First-principles data

| Compound | Symmetry | Case | Method | Remark | Result | experiment |
|---|---|---|---|---|---|---|
| HfNbCN(11-20) slab | R3m | 6.3 Å thin film | MACE-MPA-0 (machine-learned potential) | - | surface energy 2.55 J/m² | - |
| Co$_4$Cu(001) slab | Immm | 18.2 Å thin film | MEAM (force field) | - | surface energy 2.02 J/m² | - |
| Al$_4$HfZrC$_5$ | R3m | neutral aluminum vacancy (site 2 of 4), 33-atom supercell, referenced to the pure elements | PBE | - | formation energy 6.08 eV | - |
| SnC | Fm-3m | (001) surface, 11.9 Å film | PBE | - | work function 4.12 eV | - |
| scheelite-type lead(II) tungstate(001) slab | I4$_1$/a | 9.2 Å thin film | PET-OMat-S (machine-learned potential) | - | surface energy 0.25 J/m² | - |
| TiNbAl$_6$(010) slab | C2/m | 3.8 Å thin film | PET-OMAD-S (machine-learned potential) | - | surface energy 1.93 J/m² | - |
| TaW$_2$N$_3$ | P-6m2 | - | PBEsol | - | density of states within about 0.4 eV of the Fermi level 0.383 states/eV per atom | - |
| fcc nickel | - | - | r2SCAN | - | volume 10.5 Å³ per atom | volume 10.94 Å³/atom (diffraction) |
| RhAl$_3$(111) slab | Pm-3m | 17.7 Å thin film | rSCAN | - | density of states within about 0.2 eV of the Fermi level 0.252 states/eV per atom | - |
| cubic BaPbO3 | Pm-3m | - | PBE | doubtful | density of states within about 0.4 eV of the Fermi level 0.101 states/eV per atom | - |
| zirconium ruthenium phosphide | P31m | - | PBE | - | density of states within about 0.4 eV of the Fermi level 0.524 states/eV per atom | - |
| MnZn$_4$Se$_5$ | R3m | - | PBE | - | net magnetic moment 0.50 μB per atom | - |
| ordered Al$_{0.25}$Ga$_{0.75}$P | P-43m | substitutional iron on the aluminum site, sublattice concentration 1/4 | PET-OMat-S+D3(BJ) (machine-learned potential) | - | substitution energy 1.95 eV | - |
| Sc3In2N5 | C2/m | - | PBE | - | mean electronic relative permittivity 9.679 | - |
| W$_2$Mo$_2$Se$_7$Te | P3m1 | substitutional indium on the molybdenum site (next to 6 Se), sublattice concentration 1/6 | PBE+D3(BJ) | doubtful: the moment doesn't fit the electron count, so bands are partly filled on this k-mesh | net spin moment of the cell 0.706 μB; largest spin moment on one atom 0.192 μB | - |
| ordered FeS$_{0.5}$Se$_{0.5}$ | P4mm | two-dimensional crystal, 3 monolayers | PBEsol | doubtful | density of states within about 0.2 eV of the Fermi level 0.628 states/eV per atom | - |